DFT results

[r²SCAN+rVV10] monoclinic Hf1 K2 Te3(10-1) (C2/m, monoclinic): ionization potential = 4.72 eV
[r²SCAN] hexagonal Al1 Nb1 O3(0001) (P-6m2, hexagonal): ionization potential = 4.93 eV
[r²SCAN+rVV10] cubic tin(II) telluride(100): ionization potential = 4.15 eV
[r²SCAN] monoclinic As4 Ca2 Ge1 Li2 Zn1(40-1) (C2/m, monoclinic): ionization potential = 3.90 eV
[r²SCAN] orthorhombic Al2Se3 (aluminium selenide) (Imm2, orthorhombic), (130) face: ionization potential = 6.47 eV
[r²SCAN+rVV10] Li2Mg3F8 (P43212), (110) surface: ionization potential = 8.78 eV
[r²SCAN+U+rVV10] cubic Cu2O (copper(I) oxide) (Pn-3m, cubic), (111) face: ionization potential = 5.46 eV [lab value: ionisation energy 5.78 eV ((111) face, 90 K, 6 eV laser photoemission)]
[r²SCAN+rVV10] rhombohedral Sc1 Si1 Te3(0001) (R-3, rhombohedral): ionization potential = 5.67 eV
[r²SCAN] orthorhombic Ba1 Be1 Ge1 O4(100) (Pna21, orthorhombic): ionization potential = 5.08 eV
[r²SCAN+rVV10] orthorhombic In1 Mg1 P1 Te1(130) (Pmn21, orthorhombic): ionization potential = 5.75 eV
[r²SCAN+U+rVV10] monoclinic Co5 Na2 O10(20-1) (C2/m, monoclinic): ionization potential = 6.23 eV
[r²SCAN] rhombohedral B2 Ho1 N4 Nd1(01-12) (R32, rhombohedral) (remark: 4f levels left out): ionization potential = 3.25 eV